Crystal  Space group  System  Method  Remark  Result  expt.
SnSiO4  Ima2  -  DFT-LDA  without LO-TO splitting  top zone-centre optical mode 1088 cm^-1  -
W2MoO9  P4/mmm  P = 2 GPa  r2SCAN meta-GGA  -  calculated Eg 0.19 eV  -
IrPt2NiSi4  Pm  -0.75% biaxial strain in the (100) plane  DFT (PBE)  -  maximum first-shell bond length around silicon 2.787 Å; out-of-plane strain normal to (100) 0.636 %  -
rhombohedral perovskite LaAlO3  -  +1% isotropic strain within the (0001) plane  r²SCAN0  -  calculated smallest valence-to-conduction band gap at the same k-point 6.721 eV  unstrained LaAlO3 (R-3c): band gap = 5.6 eV (single crystal, optical measurement)
2H-YCuO2  -  P = 12 GPa  GW (G0W0 from PBE)  -  calculated smallest valence-to-conduction band gap at the same k-point 3.713 eV  -
Li2MnSiO4  Fmm2  -1% isotropic strain within the (100) plane  MACE-MPA-0 (machine-learned potential)  -  energy relative to the unstrained structure 0.894 meV atom⁻¹; average in-plane stress (tensile positive) -1.330 GPa  -
MoReSe4  P-6m2  -  r2SCAN meta-GGA  doubtful: it includes the strain energy of another functional's geometry  formation energy per atom -0.41 eV per atom  -
TiMoN2  P-3m1  -  DFT (PBEsol)  -  volume 9.6 Å³/atom  -
Se5Te  C2  -3% isotropic strain within the (010) plane  PBE+D3(BJ)  -  lattice parameter a 12.30 Å; lattice parameter b 4.222 Å; c 6.927 Å; density 5.801 g/cm3; mean nearest-neighbour (NN) spacing 2.484 Å; min. Te–1NN distance 2.643 Å  -
CaTi2GeO6  Fm-3m  P = 6 GPa  CHGNet 0.3.0 (machine-learned potential)  without LO-TO splitting  top zone-centre optical mode 901 cm^-1  -
MnCrB7C  Pm  -  DFT-LDA  -  magnetic moment per atom 0.04 μ_B/atom  -
Mg3WO6  R-3  -  HSE03  -  calculated Eg 4.31 eV  -